Simulation summary

PET-OMat-S (machine-learned potential) predicts that iridium tin telluride (IrSnTe) (P21/c) ((001) plane strained biaxially by -4.5%, remaining dimensions unchanged) has a lowest optical-branch frequency at the BZ center (negative for an imaginary mode) of 64.87 cm⁻¹. GGA-PBEsol predicts that PdNiSi2 (Pmc21) has an E_form of -0.60 eV per atom. r2SCAN+SOC predicts that ZnGa2SiP4 (I-42m) has an E_form of -0.46 eV per atom. SCAN gives Pb2SSe (I41/amd) an E_form of -0.61 eV per atom. r2SCAN meta-GGA predicts that bismuth gallium sulfide (BiGaS3) (P21/m) (remark: without LO-TO splitting) has a highest-frequency Γ mode without LO–TO splitting of 416 cm⁻¹. MACE-MPA-0 (machine-learned potential) gives lutetium scandium aluminum oxide (LuScAl2O6) (R3) a mean atomic volume of 10.2 Å³ per atom. MS0 predicts that the Hf-Ir-Ga compound HfIr2Ga (I4/mmm) has a mean atomic volume of 15.2 Å³ per atom. PET-OMat-S (machine-learned potential) gives sodium lanthanum gold antimonide (NaLaAuSb) (F-43m) (remark: without LO-TO splitting) a highest-frequency Γ mode without LO–TO splitting of 152 cm⁻¹. r2SCAN meta-GGA predicts that Mg3CdSSeTe2 (Cm) (P = 4 GPa) has a low-frequency dielectric constant of 7.3. MACE-MPA-0 (machine-learned potential) predicts that RbSnAs (R3m) has a lowest optical-branch frequency at the BZ center (negative for an imaginary mode) of 58.23 cm⁻¹. PET-MAD-S 1.6 (machine-learned potential) predicts that the Hf-Ta-W compound HfTa2W3 (Amm2) has an E_form of 0.00 eV per atom. HSE06 hybrid DFT gives CoSnCl5F (P1) (P = 1 GPa) a largest atomic spin magnetic moment of 2.689 μ_B. PBEsol+DMFT gives the Ru-Co-Ga compound RuCo2Ga (Fm-3m) (in the unit cell of FeCo2Ga) a maximum PM-phase persistent d-shell moment of 0.849 μ_B, a largest equal-time local magnetic moment of any d shell of 1.595 μ_B and a m*/m_band of 2.365. RPA@r2SCAN predicts that Mo2RhCo (Pmmm) has an E_form of -0.03 eV per atom. HSE06 hybrid DFT gives VNbMoP3 (R3) (-0.8% biaxial strain in the (0001) plane) a density of states within about 0.2 eV of the Fermi energy of 0.408 states/eV per atom, an energy relative to the unstrained structure of 1.796 meV per atom and an average in-plane normal stress (+ tensile, − compressive) of -2.424 GPa. GGA-PBEsol gives Ge3STe2 (Cm) an E_form of -0.14 eV per atom. PBEsol+SOC predicts that cupric molybdate-III (P-1) (remark: not the ground state) has a density of states within about 0.4 eV of the Fermi energy of 0.238 states/eV per atom, a largest atomic spin magnetic moment of 0.544 μ_B and a maximum absolute m_orb over all atomic sites of 0.051 μ_B. TASK gives BaCaH2N2 (I41md) a CBM effective mass of 0.45 m_e. PBEsol+SOC predicts that the Ti-Nb-Al compound TiNbAl6 (P4/mmm) has a density of states within about 0.2 eV of the Fermi energy of 0.294 states/eV per atom. r2SCAN meta-GGA predicts that Cs3SO4H (P-43m) has a directionally averaged hole effective mass (harmonic mean) of 0.594 m_e. r2SCAN meta-GGA predicts that La6Cu2SiGeSe14 (P3) (-1.2% uniaxial strain along [1-100]) has a calculated energy gap of 1.74 eV. GGA-PBEsol predicts that silver palladium sulfide (Ag2PdS2) (Cmc21) (remark: doubtful: the gap is so narrow that the bands may be crossed or inverted) has a calculated energy gap of 0.03 eV. EAM (force field) gives gamma-CuTi-type TiAg a mean atomic volume of 17.7 Å³ per atom. In the lab, TiAg (P4/mmm) shows a volume of 17.17 Å³/atom (diffraction). r2SCAN meta-GGA gives ScCd2BiO6 (R3) a CBM effective mass of 0.29 m_e.